Computed values

compound	space group	system	method	remark	result	experiment
ZrO2	P42/nmc	(100) surface, 10.9 Å film	DFT (r2SCAN)	-	surface energy γ 1.26 J/m²	ZrO2 (tetragonal, P42/nmc): mean surface energy 0.9 J/m² (nanostructure, surface enthalpy, nanocrystalline samples, area from XRD crystallite size, oxide melt solution calorimetry)
Sc₂AlN₃	Immm	-	DFT (PBE)	-	formation energy per atom -1.58 eV atom⁻¹	-
ordered Ga₀.₅Al₁.₅O₃	R3	Pb_Al (site 2 of 3), site fraction 1/12	HSE06+D3(BJ)	-	calculated largest spacing between adjacent energy levels near the Fermi level 2.515 eV; calculated HOMO-LUMO gap 1.219 eV; total magnetic moment per cell 1 Bohr magnetons; largest on-site spin moment 0.310 Bohr magnetons	Ga0.5Al1.5O3 (alloy, R-3c): band gap 7.88 eV (film, XPS energy-loss onset)
ScNi₆C₂TeS	Pm	-	DFT (r2SCAN)	doubtful: it includes the strain energy of another functional's geometry	formation energy referenced to the Pm phases of ScNi₆C₂Te₂ and ScNi₆C₂S₂ 5.492 meV atom⁻¹	-
NbSeTe	P6̄m2	neutral v_Nb (next to 6 Te), cell size N_atoms = 24	DFT (PBE)	-	electronic DOS in a window of about ±0.4 eV centered on the Fermi energy 0.618 states/eV per atom	-
ordered Ge₁.₅SnSi₀.₅N₄	C2	-	MACE-MPA-0 (machine-learned potential)	-	bulk modulus K 174 GPa	-
SnGe₅(112̄0) surface	P3m1	H-terminated 6.3 Å slab	DFT (PBE)	-	electron affinity (EA) 3.71 eV	-
ZnSiN₂	P3m1	-	DFT-LDA	-	lattice constant a 3.024 Å; lattice parameter c 5.161 Å	-
TaNbTe8	P422	(100) surface, 6.6 Å film	DFT (PBE)	-	surface energy γ 0.11 J/m²	-
Y₂SSe₂	P6̄m2	-	DFT (PBE)	without LO-TO splitting	top zone-centre optical mode 364 cm⁻¹	-
Li₂CdGeO₄	C222₁	-	DFT (PBE)	-	lattice constant a 7.688 Å; lattice parameter b 8.203 Å; lattice parameter c 6.532 Å; density 4.239 g/cm^3; average distance from each atom to its closest neighbor 1.883 Å; mean bond length at the Ge site for 4-fold coordination 1.787 Å	-
stishovite (SiO₂)	-	(100) facet, 8.5 Å thick film	DFT (r2SCAN)	-	ionization energy 9.07 eV	SiO2 (amorphous): ionisation energy 9.4 eV
ordered Sc₀.₅In₀.₅N(110) surface	P4/mmm	6.8 Å thick film	DFT-LDA	-	work function Φ 4.17 eV	-
Sc₂GaN₃	I4/mmm	-	DFT (PBEsol)	-	average volume per atom 10.7 Å3/atom	-
Ti₅MoN₆(100) surface	C2/m	4.5 Å thick film	PET-OMat-S (machine-learned potential)	-	surface energy γ 2.51 J/m²	-
Pb₄FeRuTa₂O₁₂	I4/mmm	-	BLYP	doubtful: it includes the strain energy of another functional's geometry	formation energy per atom -1.81 eV atom⁻¹	-
cubic BaSnO₃	Pm3̄m	-	DFT (PBE)	-	calculated largest spacing between adjacent energy levels near the Fermi level 0.838 eV; calculated HOMO-LUMO gap 0.838 eV	band gap 3.0 eV
Li2Sr2CTe	Pmn21	-	DFT (PBEsol)	-	average volume per atom 21.8 Å3/atom	-
Hf2TiN2	P2/m	-	DFT (PBEsol)	-	electronic DOS in a window of about ±0.4 eV centered on the Fermi energy 0.448 states/eV per atom	-
ordered NaCl₀.₂Br₀.₈	I4/mmm	-	DFT (PBE)	-	lattice constant a 4.232 Å; lattice parameter c 29.87 Å; density 2.918 g/cm^3; average distance from each atom to its closest neighbor 2.938 Å; min. internuclear distance 2.868 Å	-
Zr2CN	C2/m	-	DFT-LDA	-	formation energy per atom -1.45 eV atom⁻¹	-
ordered In₀.₈Al₀.₂Sb(100) surface	Imm2	9.1 Å thick film	DFT (PBEsol)	-	ionization energy 4.65 eV	-
FeNiB	Ima2	(010) surface, 10.0 Å film	DFT (PBEsol)	-	net magnetic moment μ 0.78 μB/atom	-
rutile TiO₂(100) surface	P4₂/mnm	11.5 Å thick film	RPBE	doubtful: it includes the strain energy of another functional's geometry	surface energy γ 0.37 J/m²	TiO2 (rutile, P42/mnm): mean surface energy 2.2 J/m² (surface enthalpy)
Janus SnSSe	P3m1	sheet, 1 layer	PBEsol+D3	doubtful	ionization energy 6.28 eV	-
TaTi(110) surface	Pm3̄m	6.9 Å thick film	EAM (force field)	-	surface energy γ 1.70 J/m²	-
CsGaS₂-mC16(001) surface	-	11.0 Å thick film	HSE06@PBE	-	calculated VBM–CBM gap 3.82 eV	-
CdI2-type HfS₂	-	freestanding sheet, 3 ML	HSE06@PBE	-	calculated VBM–CBM gap 2.01 eV	HfS2 (P-3m1): band gap 1.96 eV (n-type)
CuAl2	I4/mmm	Ni substituting for Cu, 1 in 9	MACE-MPA-0 (machine-learned potential)	doubtful: it includes the strain energy of another functional's geometry	substitutional energy -0.88 eV	-
NiS	P42/mmc	(101) surface, 11.4 Å film	DFT-LDA	doubtful: it includes the strain energy of another functional's geometry	surface energy γ 0.83 J/m²	-
ordered Hf₀.₅Ti₀.₅O₂(100) surface	P4̄2₁m	9.5 Å thick film	LAK	doubtful: it includes the strain energy of another functional's geometry	surface energy γ 1.24 J/m²	-
NbSi₃C₄	P3m1	Y_Nb, site fraction 1/4	DFT (PBEsol)	-	electronic DOS in a window of about ±0.4 eV centered on the Fermi energy 0.205 states/eV per atom	-